First-principles data

1. ordered Mg0.5Zn0.5O in #26, (010) slab, d_slab = 5.6 Å: WC (remark: doubtful: it includes the strain energy of another functional's geometry) surface energy 1.39 J/m²
2. Ba2Pb in Pnma: r2SCAN lattice constant a 8.857 Å, lattice constant b 5.743 Å, lattice constant c 10.70 Å, density 5.882 g/cm³, mean distance to the nearest neighbour 3.549 Å, shortest distance between two atoms 3.513 Å; vs measured: a = 8.651, b = 5.691, c = 10.618 Å (diffraction, on the paper's own axes)
3. KSb in #14, Rb dopant on a K site (next to 2 K and 7 Sb), 1 out of 16: HSE06@PBE calculated widest gap near the Fermi level 1.232 eV, calculated gap between filled and empty levels 1.232 eV; vs measured: undoped KSb (P21/c): band gap 0.9 eV
4. ScV2AlO6 in R3, neutral H interstitial, 40-atom cell, from the pure elements: PBEsol formation energy 1.24 eV
5. LiO in Pnma, (110) surface, 7.9 Å film: r2SCAN ionization energy 4.79 eV
6. chalcopyrite CuGaS2, Bi dopant on a S site, 1 out of 16: r2SCAN+rVV10 net spin moment of the cell 1 μB, largest spin moment on one atom 0.207 μB
7. Pd8Cu2In in #12, (100) slab, d_slab = 13.2 Å: r2SCAN surface energy 1.76 J/m²
8. Ba2SrSn2Sb4 in C2/m, (010) surface, 5.3 Å film: PBEsol ionization energy 3.23 eV
9. ordered W0.75Mo0.25 in #123, neutral Mo on the W site (next to 4 Mo and 4 W), 32-site supercell: HSE06 density of states within about 0.4 eV of the Fermi level 0.353 states/eV per atom
10. Sn7Ge9 in P1, neutral Sn-on-Ge antisite (site 8 of 9), 32-atom cell: r2SCAN mean outward shift of the defect site's first shell of neighbours 0.114 Å, largest shift of a host atom 0.133 Å
11. GaAlS2Se in #8, (010) slab, d_slab = 11.2 Å: PBEsol ionization energy 6.03 eV
12. ordered Mg0.25Hg0.75Te in #160, (11-20) slab, d_slab = 6.9 Å: HSE06 electron affinity 3.78 eV